Calculated properties

PET-MAD-S 1.6 (machine-learned potential) run on NbMo₃SSe₇ [P3m1] (remark: doubtful: it includes the strain energy of another functional's geometry) finished: formation energy = -0.80 eV per atom
PBE+U run on NaRh₃Mn₂O₈ [R3m] finished: average volume per atom = 11.9 A^3/atom
DFT-LDA run on SrPbSe₂ [R-3m] finished: lowest ω_opt(Γ) (< 0 if imaginary) = 65.07 cm-1
MACE-MPA-0 (machine-learned potential) run on Hf3GeO8 [P-4m2] finished: average volume per atom = 11.1 A^3/atom
WC run on rutile-type TaO₂, under 6 GPa finished: near-Fermi-level density of states (DOS, window half-width ≈ 0.2 eV) = 0.392 states/eV per atom
MACE-MPA-0 (machine-learned potential) run on SrCeO₃ [P3m1], -3% (0001) biaxial strain, out-of-plane dimension fixed finished: ΔE vs. the undeformed cell = 24.92 meV atom⁻¹, mean biaxial stress (tension positive) = -9.172 GPa
DFT (PBE) run on V₃S₂ [R32] finished: formation energy = -0.48 eV per atom
DFT (PBEsol) run on Sr₂ZnTeO₆ [C2/m], under biaxial strain of +1.5% in the (001) plane finished: average volume per atom = 12.8 A^3/atom
r2SCAN meta-GGA run on Pt₂SbAs [P-6m2], under biaxial strain of -1% in the (0001) plane (remark: doubtful) finished: mean carrier speed at the Fermi energy = 6.672 10⁵ m/s
DFT (PBEsol) run on CsPbI3 [Pm-3m], on the lattice of CsPbBr3 finished: electron effective mass = 0.07 m_0
DFT (PBE) run on chalcopyrite MgSiP₂, under biaxial strain of +3% in the (001) plane (remark: doubtful) finished: ε(0) = 11.9
DFT (PBE) run on Ca₂CuO₃ [Immm] finished: near-Fermi-level density of states (DOS, window half-width ≈ 0.2 eV) = 0.122 states/eV per atom
SCAN run on GePb₃C₄ [R3m] finished: near-Fermi-level density of states (DOS, window half-width ≈ 0.2 eV) = 0.157 states/eV per atom
rev-vdW-DF2 run on ZnGeO₂ [P4/nmm] finished: density ρ = 5.185 g/cm^3, mean nearest-neighbour (NN) spacing = 2.025 Å, unit-cell edge length a = 3.798 Å, c = 7.550 Å, avg. NN distance at the Zn site (4 neighbors) = 1.987 Å
r2SCAN meta-GGA run on HfZr₂WCl₁₂ [R-3m] (remark: doubtful) finished: near-Fermi-level density of states (DOS, window half-width ≈ 0.4 eV) = 0.423 states/eV per atom
HSE06@PBE run on TaNbO₅ [Pm], +3% (001) biaxial strain, out-of-plane dimension fixed finished: theoretical minimum direct band gap = 3.836 eV
PET-MAD-S 1.6 (machine-learned potential) run on CdZn₄S₄Se [R3m], under biaxial strain of +0.75% in the (0001) plane finished: average volume per atom = 21.5 A^3/atom
r2SCAN meta-GGA run on BaAgBi [P6₃/mmc], under 1.5 GPa finished: ΔV/V0 = -3.773 %
SevenNet-0 (machine-learned potential) run on Fe₃Co₄ [R-3m], uniaxially strained by +2.4% along [11-20] finished: ΔE vs. the undeformed cell = -1.589 meV atom⁻¹, stress along the uniaxial loading direction (positive for tension) = 1.782 GPa
DFT-LDA run on PNbO₄ [Cmmm] (remark: doubtful) finished: near-Fermi-level density of states (DOS, window half-width ≈ 0.2 eV) = 0.078 states/eV per atom
PBE+D3 run on SiGe₂N₄ [P2₁/m] (remark: doubtful: it includes the strain energy of another functional's geometry) finished: formation energy = -0.45 eV per atom
DFT (PBE) run on TiP [P6₃/mmc] finished: near-Fermi-level density of states (DOS, window half-width ≈ 0.2 eV) = 0.385 states/eV per atom
DFT (PBE) run on ilmenite-type MnSnO₃ finished: formation energy = -1.53 eV per atom
PET-OMAD-S (machine-learned potential) run on cuprite-type Ag₂O finished: average volume per atom = 17.4 A^3/atom [experiment: volume 17.98 Å³/atom (diffraction)]